Simulation summary

When SrCu2O3 [Pmmn, #59] is calculated with DFT-PBEsol, the theoretical Eg is 0.0 eV.
We ran BLYP on a (0001) slab of geikielite (MgTiO3) (9.2 Å thick layer) and found that its theoretical minimum vertical band gap is 3.656 eV. In the lab, bulk MgTiO3 (R-3) shows a band gap of 3.7 eV (298 K).
We ran SevenNet-l3i5 (machine-learned potential) on CoAgAs2 [P-3m1, #164] and found that its mean atomic volume is 17 Å³ per atom.
When a (010) slab of C54 TiSi2 [Fddd, #70] (8.3 Å thick layer) is calculated with DFT-PBE, the work function is 4.5 eV. Experiment gives TiSi2 (Fddd) a work function of 3.95 eV.
When B1 CdO is calculated with DFT-PBEsol, the mean atomic volume is 13 Å³ per atom. Experimentally, it has a volume of 12.94 Å³/atom (diffraction).
We ran DFT-PBEsol on HfGeSi4N8 [I-4, #82] and found that its mean atomic volume is 11 Å³ per atom.
We ran DFT-PBEsol on Sb substituting for Te (site 4 of 4) in a sheet of Ga3Te2Se (1 in 12) and found that its cell length a is 3.944 angstrom, its b is 22.86 angstrom, its thickness between the outermost atoms is 5.532 angstrom, its mean dopant-site bond length (CN = 3) is 2.643 angstrom and its ΔA_atom/A_atom is -1.134 %.
We ran DFT-PBE on a (010) slab of Pd2GeSi [Pmc21, #26] (6.3 Å thick layer) and found that its mean NN distance is 2.441 angstrom, its film thickness measured between the outermost atomic centers is 5.111 angstrom and its shortest interatomic contact is 2.364 angstrom.
When F replacing O (F_O) (next to 1 Zr) in Pb2ZrTiO6 [P4mm, #99] (on 1 of 18 sublattice sites) is calculated with SevenNet-0 (machine-learned potential), the ΔE_sub is -0.5 eV.
We ran DFT-PBE on Mn replacing Sc (Mn_Sc) (site 1 of 2) in Sc2PbSnO6 [R3, #146] (on 1 of 6 sublattice sites) (remark: doubtful: it includes the strain energy of another functional's geometry) and found that its ΔE_sub is 5.6 eV.
When rutile (TiO2) is calculated with DFT (LDA), the mean atomic volume is 10 Å³ per atom. Experimentally, TiO2 (P42/mnm) has a volume of 10.41 Å³/atom (diffraction).
When a thin film exposing the (100) face of ZnO (~11 Å thick, outermost Zn replaced by Cd) is calculated with DFT-r2SCAN, the CBM depth below vacuum is 4.5 eV.